Crystal, Space group, System, Theory, Remark, Atomic volume [Å3/atom], measured
ZrTaSi2, Pmc21, -, DFT-PBEsol, -, 16.0, -
InGaSb2, Cm, Cm order with 54% unlike pairs, DFT (LDA), -, 31.1, -
BST50 (BaSrTi2O6), Pm, at 6 GPa, DFT-PBE, -, 12.3, -
Sr2ZrNbO6, P4/mmm, -, DFT-PBEsol, -, 13.5, -
ordered Ga0.5In0.5N, C2/m, -, DFT-PBEsol, -, 11.1, -
calcium fluoride (CaF2), P42/mnm, at 2.5 GPa, PBEsol+D3(BJ), -, 15.0, "CaF2 (Fm-3m) at ambient pressure: volume = 13.50 Å³/atom (100 K, diffraction)"
PbZnSSe, R3m, -, DFT-PBE, -, 26.6, -
inverse Heusler Mn2CoSi, F-43m, -, RPBE, doubtful, 11.4, -